Computed values

Formula  Space group  System  Functional  Result  measured
TaI2Cl2  Immm  gap: G0W0, wavelength: 450, thickness: 500  an independent-particle absorption spectrum (r2SCAN+rVV10, shifted to G0W0's gap)  computed absorption onset relative to the band gap 0.59 eV; n at 450 nm 2.74; birefringence at 450 nm 0.431  -
Nb2AlC MAX phase  -  compare: mixture  RPBE  bandgap computed using the RPBE functional 0.00 eV  band gap 0 eV (a metal, no gap)
SrZn2Sb2  P-3m1  -  DFT-HSE06  computed minimum direct band gap 0.35 eV  band gap 0.27 eV (polycrystal, thermal gap from the Seebeck maximum)
BaSrZr2O3N2  P4/nmm  -  DFT-r2SCAN  formation energy per atom -2.7 eV/atom  -